Calculated properties

According to DFT (r2SCAN), tetragonal Sr2CuGaO3S (P4/nmm) has a volumetric mass density of 5.51 g/cm³, a decomposition energy (negative if stable) of 15 meV per atom and a cohesive energy per atom of 4.94 eV/atom.
According to DFT (r2SCAN), the (1 0 0) face of orthorhombic Pr2PdSn6 (Cmmm) has an E_vac − E_F of 4.02 eV.
According to DFT (r2SCAN), monoclinic ordered Hf0.5Ti0.5O2 (P2/c) (spin polarization neglected) has a volumetric mass density of 7.26 g/cm³ and a cohesive energy per atom of 7.28 eV/atom. In the lab, Hf0.5Ti0.5O2 (Pbcn) shows a density of 7.21 g/cm³.
According to DFT (r2SCAN), rhombohedral Sr2Al2C2O (R-3m) has a magnetic moment of 0.00 Bohr magnetons per atom.
According to hybrid DFT (HSE06), trigonal La4Nd2O9 (P-3m1) (remark: 4f levels left out) has a calculated minimum direct energy gap of 5.44 eV.
At the HSE06 with spin-orbit coupling where it matters, over all directions level, monoclinic Ga2TaSbO8 (Pc) (carriers: electrons) shows an electron effective mass of 0.45 m₀.
According to r2SCAN+rVV10, trigonal Sr4Th8Sn3Bi4Sb5 (P3m1) has a volumetric mass density of 8.02 g/cm³, a decomposition energy (negative if stable) of 15 meV per atom, a cohesive energy per atom of 4.88 eV/atom and a D(E_F) of 0.21 per eV per atom.
At the DFT (r2SCAN) level, the (110) surface of KBaAlMoO6 (F-43m) (remark: may be polar) shows a surface formation energy of 2.61 J/m^2.
According to DFT (PBEsol), hexagonal TiInB (P-6m2) has a magnetic moment of 0.00 Bohr magnetons per atom.
At the vdW-DF3-opt2 level, galena (PbS) (Fm-3m) shows a volumetric mass density of 7.53 g/cm³ and a decomposition energy (negative if stable) of -314 meV per atom. Experimentally, PbS (Fm-3m) has a density of 7.61 g/cm³ (cubic).
According to r2SCAN, against HSE06's band edges, Ni_i in tetragonal Hf5Ge2Si3O20 (I-4) has a donor energy level below the bottom of the conduction band of 2.14 eV and a depth of the deepest CTL from the closest band edge of 2.87 eV.
According to DFT (r2SCAN), cubic Ru2AlSi (Fm-3m) has a cell volume per atom of 12.6 Å3/atom.
At the the study of doping limits (r2SCAN, against HSE06's band edges) level, orthorhombic Sn2GeO6 (Pbcn) shows a VBM-referenced Fermi energy at the hole-doping limit of 1.25 eV and an n-type doping limit below the CBM of -1.98 eV.
At the DFT (r2SCAN) level, v_Al⁰ in rhombohedral Al2Ti5N3 (R-3m) (Al-rich chemical potentials) shows an E_form of 3.40 eV.
At the HSE06 (on a learned potential's structures, which DFT didn't relax again where its forces were small, with any size correction from that potential's own relaxations, and in HSE06's lattice) level, monoclinic Bi2W3O12 (C2/c) (ion: Cu, by: interstitial, directions: 1) shows a HSE06 migration barrier of interstitial Cu along the lowest-energy path of 1.49 eV.
At the DFT (PBEsol) level, monoclinic TiAl2 (C2/m) shows a cell volume per atom of 15.6 Å3/atom. As measured, TiAl2 (Cmmm) has a volume of 16.09 Å³/atom (diffraction).
At the DFT (r2SCAN) level, Ba4Zr3O8Se2 (I4/mmm) shows an average surface energy γ_avg of the Wulff particle of 0.43 J/m^2, a Wulff area fraction of the main facet family of 67 %, a flatness of the equilibrium crystal habit of 3.65, a Wulff shape elongation of 1, a Wadell sphericity of the Wulff polyhedron of 0.68 and a formation energy at a particle size of 5 nm of -3.167 eV/atom.
At the DFT (r2SCAN) level, interstitial H in TbYSb2 (P4/mmm) (remark: 4f moments left out) shows a change in total magnetic moment of the cell on adding one H atom of 0.00 Bohr magnetons.
According to DFT (r2SCAN), rhombohedral Sc2GeS (R-3m) has a volumetric mass density of 4.15 g/cm³, a decomposition energy (negative if stable) of 24 meV per atom, a cohesive energy per atom of 5.24 eV/atom and a D(E_F) of 0.20 per eV per atom.
According to r2SCAN+rVV10, trigonal Nb18Sb11Te31 (P3m1) has a decomposition energy (negative if stable) of 7 meV per atom and a D(E_F) of 0.11 per eV per atom.
At the r2SCAN+rVV10 level, monoclinic BaSr3Mg8N8 (P2/m) shows a cell volume per atom of 14.6 Å3/atom.
According to DFT (PBEsol), hexagonal Fe3SnGe2 (P6/mmm) has a G of 75 GPa and an E of 195 GPa.
According to hybrid DFT (HSE06), Cu2SiO3 (P63/m) has a calculated energy gap of 2.58 eV.
At the DFT (r2SCAN) level, rhombohedral Ba3In4O9 (R32) shows a m*_DOS,e of 0.28 m₀, a valence-band DOS effective mass of 11.12 m₀, a smallest vertical gap to the next band up among states near the conduction band edge of 2.56 eV, a m*_e along the lightest axis of 0.26 m₀, a heaviest principal electron mass of 0.30 m₀ and an absolute CBM offset between spin channels of 0.00 eV.